Calculated properties

At the r²SCAN+rVV10 level, orthorhombic CuCdPt2O6 (Cmmm) shows a bulk modulus B0 of 214 GPa.
At the r²SCAN+U level, orthorhombic SrCu2O3 (Cmmm) shows a bulk modulus B0 of 108 GPa.
According to r²SCAN, monoclinic Te8S (C2) has a bulk modulus B0 of 16 GPa.
According to r²SCAN, tetragonal Mg2Hg (I4/mmm) has a bulk modulus B0 of 52 GPa.
At the r²SCAN+rVV10 level, tetragonal Ba4Pd (I4/mmm) shows a bulk modulus B0 of 12 GPa.
According to r²SCAN, tetragonal TiNiCu2 (I4/mmm) has a bulk modulus B0 of 176 GPa.
At the r²SCAN level, tetragonal CsSiBS4 (I-4) shows a bulk modulus B0 of 15 GPa.
According to r²SCAN, cubic Ti2TcRu (Fm-3m) has a bulk modulus B0 of 222 GPa.
According to r²SCAN, cubic RuAs3 (Im-3) has a bulk modulus B0 of 126 GPa.
According to r²SCAN+D4, rhombohedral Bi2CdS4 (R-3m) has a bulk modulus B0 of 38 GPa.
At the r²SCAN level, parawollastonite (CaSiO3) (P21/c) shows a bulk modulus B0 of 103 GPa. Experiment gives CaSiO3 (perovskite, Pm-3m) a bulk modulus of 246 GPa (298 K, extrapolated to zero pressure (unquenchable phase), K0' fixed at 4, XRD compression).
At the r²SCAN+rVV10 level, monoclinic Bi2HgO4 (C2/m) shows a bulk modulus B0 of 51 GPa.
According to r²SCAN+rVV10, hexagonal TlS (P6_3/mmc) has a bulk modulus B0 of 30 GPa. Experimentally, TlS (TlSe type (TlS I), I4/mcm) has a bulk modulus of 29 GPa (polycrystal, 298 K, high-pressure X-ray diffraction).
According to r²SCAN, cubic MgTaOsGa (F-43m) has a bulk modulus B0 of 191 GPa.
At the r²SCAN level, tetragonal FeZnGaGe (P4_2nm) shows a bulk modulus B0 of 94 GPa.
At the r²SCAN+rVV10 level, orthorhombic RbLi2I2Br (Imm2) shows a bulk modulus B0 of 15 GPa.
At the r²SCAN level, cubic Ti3GaC (Pm-3m) shows a bulk modulus B0 of 164 GPa.
At the r²SCAN+rVV10 level, CsRbBiSb (P212121) shows a bulk modulus B0 of 13 GPa.
At the r²SCAN level, tetragonal Zr2WN2 (I4/mmm) shows a bulk modulus B0 of 272 GPa.
At the r²SCAN level, monoclinic Ag2Cd2GaAsTe6 (Cm) shows a bulk modulus B0 of 28 GPa.
At the r²SCAN+rVV10 level, CaPt2B (P6222) shows a bulk modulus B0 of 152 GPa.
According to r²SCAN, cubic TaNiGa (F-43m) has a bulk modulus B0 of 183 GPa.
According to r²SCAN, tetragonal OsIr3Al4 (P4/mmm) has a bulk modulus B0 of 254 GPa.
At the r²SCAN+rVV10 level, monoclinic Sr3TiNb4O15 (Pc) shows a bulk modulus B0 of 129 GPa.
At the r²SCAN level, MgSiAs2 (C222) shows a bulk modulus B0 of 65 GPa.
According to r²SCAN+rVV10, monoclinic Sb2TeO8 (P2_1/c) has a bulk modulus B0 of 142 GPa.
According to r²SCAN, Ca10Sc2N7 (P-3m1) has a bulk modulus B0 of 47 GPa.
At the r²SCAN level, orthorhombic FeSb2 (Pnnm) shows a bulk modulus B0 of 80 GPa. In experiments on it, the bulk modulus is 84 GPa (orthorhombic marcasite-type, high-pressure compression experiment).
At the r²SCAN level, rhombohedral CaMgN (R-3m) shows a bulk modulus B0 of 66 GPa.
At the r²SCAN level, alpha-B2O3 (P3_121) shows a bulk modulus B0 of 52 GPa. Measurements on B2O3 (Cmc21) find a bulk modulus of 169 GPa (powder, synchrotron X-ray diffraction in a diamond anvil cell).
At the r²SCAN+rVV10 level, CaSn2O4 (Imma) shows a bulk modulus B0 of 82 GPa.
According to r²SCAN, YThO2N (P3m1) has a bulk modulus B0 of 143 GPa.